First-principles data

formula  space group  case  measured  method  remark  magnetic moment [μB/atom]
CoRh  I4<sub>1</sub>/amd, tetragonal  (110) surface, 10.2 Å film  -  r²SCAN  -  1.55
Ni<sub>2</sub>CoFe<sub>2</sub>Mn  P4mm, tetragonal  (110) surface, 6.9 Å film  -  HSEsol  -  2.26
VCrMnGe  F-43m  (110) surface, 4.1 Å film  -  PBEsol  doubtful  0.70
Sc5IrIn4  P4/mmm  -  -  HSE06  -  0.05
In<sub>4</sub>Ti<sub>5</sub>  -  slab model of the (110) surface, about 7 Å thick, with Al for the outermost In  -  r²SCAN  doubtful  0.29
NiRh<sub>2</sub>Ge  Fm-3m, cubic  -  saturation moment per atom 0.1425 μB (4.2 K, magnetization)  r²SCAN  -  0.32
Al<sub>2</sub>NiPt  -  slab model of the (110) surface, about 8 Å thick, with Fe for the outermost Al  -  PBEsol  -  0.90
Np2Pt2In  P4/mbm  -  -  PBEsol  not the ground state  1.47
PdIrAg<sub>6</sub>Ru  Imm2, orthorhombic  -  -  TM  -  0.27
IrHf<sub>2</sub>Si<sub>2</sub>  -  slab model of the (100) surface, about 8 Å thick (on the ordered crystal's own axes), with Co for the outermost Ir  -  r²SCAN  -  0.09
PbCuEr  P6<sub>3</sub>mc, hexagonal  -  -  MS0  -  0.97
Ni<sub>2</sub>Fe  -  slab model of the (001) surface, about 9 Å thick, with Mn for the outermost Fe  -  r²SCAN  -  1.61
FeRuTaSc  F-43m, cubic  (110) surface, 6.6 Å film  -  r²SCAN  -  0.37
TiV2C2  -  (11-20) film, about 7 Å thick (on the ordered crystal's own axes), with Zr for the outermost Ti  -  r²SCAN  -  0.18
MnMg<sub>2</sub>Se<sub>3</sub>  Imm2, orthorhombic  (100) surface, 6.3 Å film  -  r²SCAN  not the ground state  0.83
CuNi  -  slab model of the (001) surface, about 8 Å thick ({10-11} on the underlying hexagonal axes), with Ag for the outermost Cu  -  vdW-DF-cx  -  0.16
Ni5In  Cmmm  (100) surface, 3.6 Å film  -  AM05  -  0.39
Ga<sub>2</sub>Co<sub>2</sub>Sr  -  slab model of the (100) surface, about 10 Å thick, with Sn for the outermost Ga  -  BEEF-vdW  -  0.12
Rh<sub>7</sub>FeMn<sub>4</sub>Si<sub>4</sub>  P-43m, cubic  -  -  r²SCAN  -  1.19
InPd<sub>2</sub>Mn  Fm-3m, cubic  (110) surface, 6.7 Å film  -  HSE06  -  1.19
SnAuGd  P6<sub>3</sub>mc, hexagonal  -  -  PBEsol  -  2.33
hexagonal CsVCl3  P63/mmc  (11-20) surface, 14.4 Å film  -  HSE06  not the ground state  0.60
CoRhMg<sub>2</sub>Sb<sub>2</sub>  Ibam, orthorhombic  -  -  HSE06  -  0.26
Co2Ni2GeSi3  Fmm2  (110) surface, 8.8 Å film  -  HSE06  -  0.26